[DFT-r2SCAN] Sn5S6 (space group C2/m): total magnetic moment per atom = 0.00 μB per atom
[DFT-r2SCAN] Cr5S8 (space group C2/m) (remark: the magnetic order is undecided): largest atomic magnetic moment = 2.60 μ_B, magnetization = 0.41 T, unsigned degree of spin polarisation at EF = 99 %, energy advantage of parallel spin alignment over the best alternative arrangement = 0.0 meV per magnetic atom
[DFT-HSE06] BaDy2NiO5 (space group Immm): formation energy = -2.98 eV atom⁻¹
[r2SCAN+rVV10] Y2PbTe (space group R-3m): bulk modulus = 58 GPa
[DFT-r2SCAN] orthorhombic Pt3Si: formation energy = -0.53 eV atom⁻¹; vs measured: Pt3Si (phase not stated): formation enthalpy -211 kJ/mol (298 K)
[r2SCAN+rVV10] Ca3LaSb3 (space group P213): shear elastic modulus = 28.1 GPa, tensile modulus = 70 GPa
[r2SCAN+rVV10] ZrSe2S (space group P21/m): shear elastic modulus = 23 GPa, tensile modulus = 59 GPa
[DFT-r2SCAN] BaGdSb (space group I4/mmm): shear elastic modulus = 18.1 GPa, tensile modulus = 47 GPa
[DFT-r2SCAN] corundum-type Ti2O3 (space group R-3c), (01-12) surface: workfunction = 2.93 eV; vs measured: Ti2O3 (R-3c): work function 3.9 eV (single crystal, (10-12) face, UHV cleaved)
[DFT-HSE06] orthorhombic Sr2Si (space group Pnma): theoretical band gap Eg = 0.79 eV
[DFT-r2SCAN] Fe3Al (space group Fm-3m): total magnetic moment per atom = 1.86 μB per atom; vs measured: saturation moment per atom 1.3 μB
[DFT-r2SCAN] Ba4Mg(CN2)4F2 (space group P21/c): average volume per atom = 15.1 Å3/atom
[DFT-r2SCAN] Rb2LiVS4 (space group Fddd): average volume per atom = 28.2 Å3/atom; vs measured: volume 27.53 Å³/atom (diffraction)
[r2SCAN+rVV10] Mg3TeSe2 (space group Cc): density = 3.51 g cm⁻³, formation energy with respect to competing phases = 27 meV per atom, cohesive energy per atom = 3.52 eV atom⁻¹
[DFT-r2SCAN] double perovskite La2MgTiO6: density = 6.07 g cm⁻³, formation energy with respect to competing phases = -29 meV per atom, cohesive energy per atom = 6.69 eV atom⁻¹
[DFT-r2SCAN] scheelite SrWO4 (space group I41/a): density = 6.33 g cm⁻³, formation energy with respect to competing phases = -122 meV per atom, cohesive energy per atom = 6.41 eV atom⁻¹; vs measured: density 6.354 g/cm³ (scheelite)
[DFT-r2SCAN] Ca3LaH8 (space group Pm-3m), wavelength: 633, thickness: 10: polarization-dependent reflectance difference (633 nm) = 0 points
[DFT-r2SCAN] Mn3Co (space group Cmcm): r2SCAN saturation magnetization μ_0M_s = 1.01 T
[DFT-r2SCAN] (110) Heusler MgNi2In surface, spin-restricted: workfunction = 4.31 eV
[r2SCAN+U] V3MoO6 (space group Pna21): density = 5.11 g cm⁻³, formation energy with respect to competing phases = 78 meV per atom
[HSE06 fit to orders] CsYMnSe3 (space group Cmcm), transition: Néel: T_N^MF (HSE06, energy mapping) = 146 K, Curie–Weiss temperature ΘCW from a spin-model fit to HSE06 energies of magnetic orders = -195 K, magnon bandwidth from HSE06 energy mapping = 18 meV, spin-wave speed c from a spin model fitted to HSE06 energies of magnetic orderings = 11.2 km/s
[DFT-r2SCAN] Sr2Zn3Si (space group Cm): shear elastic modulus = 23 GPa, tensile modulus = 59 GPa
[r2SCAN+rVV10] KCdGeAs2 (space group P-1): density = 4.79 g cm⁻³, formation energy with respect to competing phases = -23 meV per atom, cohesive energy per atom = 2.88 eV atom⁻¹
[DFT-HSE06] Ca5Bi2Se2S6 (space group P-3m1): theoretical band gap Eg = 1.75 eV